Simulation summary

When 3R-MoS2 [R3m] is calculated with PET-OMAD-S+D3(BJ) (machine-learned potential), the volume per atom is 16.2 Å³ per atom. Experimentally, it has a volume of 17.68 Å³/atom (diffraction).
When NbTa5C6 [No. 164] is calculated with r²SCAN, the volume per atom is 11.1 Å³ per atom.
We ran r²SCAN on Th3B2C3 [P2/m] (-1% uniaxial strain along [001]) and found that its volume per atom is 16.1 Å³ per atom.
We ran PET-OMat-S+D3(BJ) (machine-learned potential) on gamma-indium monoselenide [No. 160] (+1% [0001] uniaxial strain) and found that its volume per atom is 29.5 Å³ per atom.